Simulation summary

## Al4Pd2YBa [#38]
r²SCAN results
phonon-limited resistivity at 300 K: 50.8 μΩ cm

## Al3CoSc3Ge2 [#189]
r²SCAN results
phonon-limited resistivity at 300 K: 32.9 μΩ cm

## ZnAl5 [P-1]
GGA-PBEsol results
remark: doubtful: the cells may differ in a second way, such as a distortion that only some of them made, so their differences needn't come from the stated change
phonon-limited resistivity at 300 K: 3.7 μΩ cm

## Mo3Ta [#63]
r²SCAN results
phonon-limited resistivity at 300 K: 4.8 μΩ cm

## Ti2SiC MAX phase
r²SCAN results
phonon-limited resistivity at 300 K: 17.6 μΩ cm

## PdTe [#63]
GGA-PBEsol results
phonon-limited resistivity at 300 K: 16.8 μΩ cm
lab value: PdTe (NiAs-type hexagonal, P63/mmc): resistivity 61.7 μΩ cm (single crystal, 300 K, four-probe resistivity)

## LaCoNiB2 [I-4m2]
r²SCAN results
phonon-limited resistivity at 300 K: 16.5 μΩ cm

## ZnAgAu2 [#123]
GGA-PBEsol results
phonon-limited resistivity at 300 K: 4.8 μΩ cm

## NbGa [Cmmm]
GGA-PBEsol results
phonon-limited resistivity at 300 K: 15.2 μΩ cm

## NiLaCa2 [#99]
r²SCAN results
phonon-limited resistivity at 300 K: 42.6 μΩ cm

## SrAuGa3 [I4mm], on the lattice of SrNiGa3
GGA-PBEsol results
phonon-limited resistivity at 300 K: 14.2 μΩ cm

## Nb4InB2P [P-6m2]
r²SCAN results
remark: doubtful
phonon-limited resistivity at 300 K: 38.0 μΩ cm

## NiAgTe2 [#166]
GGA-PBEsol results
phonon-limited resistivity at 300 K: 19.7 μΩ cm

## TaW [#227], at the lattice parameters of WMo
r²SCAN results
phonon-limited resistivity at 300 K: 5.5 μΩ cm

## Al4Ti [#87]
GGA-PBEsol results
phonon-limited resistivity at 300 K: 32.7 μΩ cm

## Al5Ir3 [#10]
GGA-PBEsol results
phonon-limited resistivity at 300 K: 29.1 μΩ cm